First-principles data

Within MACE-MPA-0 (machine-learned potential), Pt4Au4MgAg7 (R3m) is found to have a V/N of 17 Å³/atom. Within r2SCAN, Sc2Cu4AlGa5 (Cmmm) is found to have a V/N of 15 Å³/atom. orthorhombic ordered Cd₀.₇₅Hg₀.₂₅S (Amm2) was studied in r2SCAN (remark: doubtful), where its V/N equals 27 Å³/atom. Within r2SCAN, tetragonal La₃ZnIn₂ (P4/mmm) is found to have a V/N of 29 Å³/atom. monoclinic Sc₁₀Sb₅As₃Se₂ (Pm) was studied in HSE06, where its V/N equals 23 Å³/atom. Pd2Mn2PtNi2 (Amm2) was studied in MACE-MPA-0 (machine-learned potential) (remark: not the ground state), where its V/N equals 14 Å³/atom. tetragonal Hf₄PdCu (P4/mmm) was studied in r²SCAN+D3(BJ)-ATM, where its V/N equals 19 Å³/atom. orthorhombic BaPt₂Cu₂Au (Cccm) was studied in PBEsol, where its V/N equals 18 Å³/atom. Within PBEsol, tetragonal Fe₂Ru₄MgGa (P4/mmm) is found to have a V/N of 13 Å³/atom. Within PBEsol, tetragonal AuAg₄Zn₄ (I4/mmm) is found to have a V/N of 15 Å³/atom. Within r2SCAN, Ag5Au3Al6 (Amm2) is found to have a V/N of 16 Å³/atom. Within PBEsol, YPd3Au4 (I4/mmm) is found to have a V/N of 17 Å³/atom. Within PET-MAD-S 1.6 (machine-learned potential), orthorhombic Hf₂TiMo₉ (Immm) is found to have a V/N of 17 Å³/atom. Within r2SCAN, tetragonal VCo₃Ni₄ (I4/mmm) (remark: doubtful) is found to have a V/N of 11 Å³/atom. tetragonal YFeB (P4/nmm) was studied in SevenNet-l3i5 (machine-learned potential), where its V/N equals 16 Å³/atom. tetragonal Al₂GeS (I4̄2d) was studied in PBEsol, where its V/N equals 22 Å³/atom. Within rev-vdW-DF2, orthorhombic ordered ZrI₂.₅Br₀.₅ (Amm2) is found to have a V/N of 37 Å³/atom. Within r²SCAN+D3(BJ), monoclinic Sb₆S₂Se₂Te₅ (C2/m) is found to have a V/N of 30 Å³/atom. Within PBEsol, monoclinic La₆AsS₅ (C2/m) is found to have a V/N of 25 Å³/atom. Within r2SCAN, monoclinic Ta₄Pt₄Si₃Ge (Pm) is found to have a V/N of 15 Å³/atom. orthorhombic Cu₂CdGeS₂Se₂ (Fmm2) was studied in r2SCAN, where its V/N equals 21 Å³/atom. tetragonal La₃Si₂C₂ (I4/mmm) was studied in PBEsol, where its V/N equals 21 Å³/atom. Within HSE06, tetragonal KGaPo₂ (I4/mcm) is found to have a V/N of 35 Å³/atom. Experimentally, TbVO4 (I41/amd) has a volume of 13.44 Å³/atom (diffraction). zircon TbVO₄ was studied in PET-OMat-S (machine-learned potential), where its V/N equals 14 Å³/atom.